Benchmark for K3TeH (Pm-3m)

Lattice constant a
- calculated, HSE06 hybrid DFT: 5.361 Å
- calculated, GGA-PBEsol: 5.264 Å
- calculated, r2SCAN meta-GGA: 5.338 Å
- lab: 5.359 Å (powder X-ray diffraction)